| Formula | Space group | System | Method | Remark | Result | lab value |
|---|---|---|---|---|---|---|
| HfTi$_3$O$_8$ | #21 | - | r²SCAN | doubtful | harmonic average of the effective mass of holes over crystal directions 2.475 m_e | - |
| HfTiZr$_2$O$_2$ | #1 | 4.5 GPa | HSE03 | - | theoretical bandgap 0.0 eV | - |
| BaBiCuTe2Se | Cmc21 | - | HSE06 | - | theoretical bandgap 1.4 eV | - |
| Ni$_2$CuSn | #225 | - | HSE03 | - | average volume per atom 13 Å^3/atom | volume 13.05 Å³/atom (diffraction) |
| Cs3InF6 | I4/mmm | - | HLE17 | - | electron effective mass m* 0.67 m_e | - |
| MnNiSn | #194 | - | r2SCAN-L | doubtful: it includes the strain energy of another functional's geometry | ΔH$_f$ -0.1 eV per atom | - |
| C6H8O4 | P1 | at 4 GPa | PBEsol+D3(BJ) | doubtful: the cell's symmetry or starting geometry may have kept it from a lower structure | electron effective mass m* 2.46 m_e | - |
| Mn$_4$NiIr$_3$ | #139 | - | LDA | - | density of states within about 0.2 eV of the Fermi energy 1.085 states/eV per atom; electron spin polarization in an energy window around E$_F$ 11.02 %; largest local spin magnetic moment μ$_{spin}$ 3.084 Bohr magnetons; spin-orbit-induced magnetic anisotropy energy (positive for an easy axis) 0.023 meV per atom; magnetocrystalline anisotropy energy per unit volume (positive values favor an easy axis) 0.291 MJ/m³; element-resolved orbital moment for the most magnetic element 0.084 Bohr magnetons | - |
| Ru$_4$Pd$_5$ | #139 | - | SevenNet-l3i5 (machine-learned potential) | - | average volume per atom 15 Å^3/atom | - |
| Be$_2$Zn$_2$STe$_3$ | #160 | - | GAM | - | average volume per atom 25 Å^3/atom | - |
| CsScS$_2$ | #166 | - | HSE06 | - | ΔH$_f$ -1.9 eV per atom | - |
| MnFeSe$_2$ | #115 | - | PBEsol+SOC | - | net spin moment 0.9 μB/atom | - |
| GeSi$_4$C$_5$ | #8 | keeping the SnSi$_4$C$_5$ lattice | r²SCAN | - | theoretical bandgap 1.8 eV | - |
| GdMnTiSn$_2$ | #119 | - | mBEEF | not the ground state; doubtful: it includes the strain energy of another functional's geometry | ΔH$_f$ -0.4 eV per atom | - |
| Ti$_2$NiZn$_5$ | #139 | (110) biaxial strain, ε = +1% | r2SCAN+rVV10 | - | average volume per atom 14 Å^3/atom | - |
| FeAl | Pm-3m | - | r2SCAN+SOC | - | net spin moment 0.4 μB/atom | - |
| Zr$_2$Mo$_2$CrC$_5$ | #160 | - | BEEF-vdW | - | density of states within about 0.2 eV of the Fermi energy 0.305 states/eV per atom; electron spin polarization in an energy window around E$_F$ 8.93 %; largest local spin magnetic moment μ$_{spin}$ 2.042 Bohr magnetons | - |
| CsRbPdSi$_2$ | #156 | - | PBEsol | - | harmonic average of the effective mass of holes over crystal directions 0.633 m_e; polycrystalline shear modulus in the Voigt-Reuss-Hill approximation 7.87 GPa; E$_{Hill}$ 20.80 GPa; single-crystal elastic constant C11 18.47 GPa; single-crystal elastic constant C12 10.24 GPa | - |
| La2YBiO4Te2 | Amm2 | - | PBEsol | without LO-TO splitting | top zone-centre optical mode 525 cm^-1 | - |
| Al3NiRh | P3m1 | - | PET-OMat-S (machine-learned potential) | - | minimum optical phonon frequency ω$_{min}$ at the Γ point (imaginary modes negative) 175.5 cm^-1 | - |
| C$_8$H$_8$Br$_4$ | #14 | - | HSE06+D3 | - | average volume per atom 14 Å^3/atom | volume 13.40 Å³/atom (173 K, diffraction) |
| In$_3$Ga$_2$P$_2$Sb$_3$ | #160 | - | PET-OMat-S (machine-learned potential) | - | average volume per atom 30 Å^3/atom | - |
| SrAu$_3$ | #166 | - | LDA | doubtful: it includes the strain energy of another functional's geometry | ΔH$_f$ -0.5 eV per atom | - |
| Pb$_3$Te$_2$Br$_2$ | #12 | - | HSE06 | doubtful: it includes the strain energy of another functional's geometry | ΔH$_f$ -0.7 eV per atom | - |